Computed values

crystal	symmetry	method	remark	result	experiment
ZnAlSbTe	Pmn21	r2SCAN+rVV10	-	calculated band gap 1.82 eV	-
Cs$_{2}$B$_{2}$S$_{3}$O$_{13}$	P2$_{1}$/c	r2SCAN+rVV10	-	static permittivity 5.7	-
K$_{3}$MoO$_{3}$F$_{3}$	R3	r²SCAN	-	electronic permittivity 2.39; lowest optical vibration at Γ 77 cm⁻¹; highest vibration at Γ, with the longitudinal shift 924 cm⁻¹; mean frequency of the polar vibrations 126 cm⁻¹	-
B2 RhAl	Pm-3m	r²SCAN	-	energy of formation -1.16 eV per atom	formation enthalpy = -212.7 kJ/mol, or -1.102 eV/atom (powder, direct synthesis calorimetry)
indium(I) bromide	Cmcm	r2SCAN, averaged at 300 K	-	mean hole mass 0.31 mₑ	-
RbTe	P-62m	an independent-particle absorption spectrum (r2SCAN, shifted to HSE06's gap)	by direct transitions alone, 2.04 eV above the indirect gap	photon energy at which absorption reaches 1 per μm 3.28 eV	-
Hg$_{3}$TiSe$_{2}$F$_{6}$	P-3m1	HSE06	-	calculated band gap 3.76 eV	-
BaPt2P2	P4/mmm	r²SCAN	-	volume 20.6 Å³ per atom	-
SrPtAs	P63/mmc	PBEsol	-	resistivity at 300 K 50.3 μΩ cm	-
LiBaP	P63/mmc	r2SCAN, of the electrons alone, at long wavelengths	-	birefringence 0.217; refractive index 2.732	-
K$_{2}$MnBr$_{2}$F$_{4}$	C2/m	r2SCAN+U	-	depth of the polar well 0.0 meV per atom; barrier to reversing the polarisation 0.0 meV per atom	-
KRhO2	P63/mmc	r²SCAN	-	density 5.75 g/cm³; energy above competing phases -52 meV/atom; cohesive energy 4.27 eV/atom	-
RaW$_{3}$P$_{3}$	P6$_{3}$/m	r²SCAN	-	spin polarisation of the current, negative for the minority spin 0.0 %; lowest plasma frequency of any direction 1.37 eV; highest plasma frequency of any direction 2.67 eV; resistivity times mean free path 30.0 10⁻¹⁶ Ω m²; resistivity times mean free path, along the best axis 16.8 10⁻¹⁶ Ω m²; resistivity times mean free path, along the worst axis 49.3 10⁻¹⁶ Ω m²	-
ScZnGa$_{2}$	P4/mmm	r²SCAN	-	volume 16.5 Å³ per atom	-
SrZnSiSe$_{4}$	I222	r2SCAN+rVV10	-	volume 25.9 Å³ per atom	-
Zr$_{2}$Be$_{2}$SiB	Pmmn	r2SCAN with the coupling to phonons	-	Sommerfeld coefficient γ in r2SCAN 5.22 mJ/(mol K²)	-
PbLu$_{2}$O$_{2}$	I4/mmm	r2SCAN+rVV10	-	least plasma energy over polarisations 0.56 eV; share of sunlight that a flat surface absorbs 42 %; plasmonic quality −ε1/ε2 at 633 nm 1.10; reflectance at 633 nm 67 %; transmittance of daylight through a film 10 nm thick 94 %; contrast of the reflectance between polarisations at 633 nm 65 points	-
Li2InSi	F-43m	r²SCAN	-	density 3.61 g/cm³; energy above competing phases 244 meV/atom; cohesive energy 2.60 eV/atom; states at Fermi level 0.63 per eV per atom	-
LiNi2FeO4	I4/mmm	r2SCANh	-	volume 8.8 Å³ per atom	-
YTl$_{3}$O	P4/nmm	r2SCAN+rVV10	-	energy of formation -1.36 eV per atom	-
ordered RbTa$_{0.5}$Nb$_{0.5}$N$_{2}$	I-4	r2SCAN+rVV10 with independent particles and HSE06's gap, at long wavelengths	-	long-wave birefringence by independent particles 0.005; long-wave refractive index by independent particles 2.33	-
LiCdAs	P4/nmm	r²SCAN	-	net moment 0.00 μB per atom	-
tantalum phosphide	I4$_{1}$md	r²SCAN	-	plasmonic quality −ε1/ε2 at 633 nm 0.00; reflectance at 633 nm 47 %; transmittance of daylight through a film 10 nm thick 24 %; contrast of the reflectance between polarisations at 633 nm 2 points; mean ε2 of the transitions between bands from 800 to 2500 nm 27.6; mean absorption of a small sphere in water from 700 to 1350 nm 4.2 μm² per μm³	-
γ′-gallium selenide	-	r2SCAN+rVV10	-	hole mass in the heaviest direction 1.51 mₑ; holes' distance to the next band at their edge 1.38 eV; electrons' least distance to the next band, among the states near their edge 1.23 eV; holes' least distance to the next band, among the states near their edge 1.30 eV; mean electron mass within the layers 0.15 mₑ	GaSe (phase not stated): hole mass = 0.5 m_e (density-of-states, approximate value, p-type, Hall constant)